Simulation summary

At the PBEsol level, GeS (germanium monosulfide) (P2₁3) shows a mean atomic volume of 19.1 Å³ per atom. In the lab, GeS (Pnma) shows a volume of 20.48 Å³/atom (diffraction).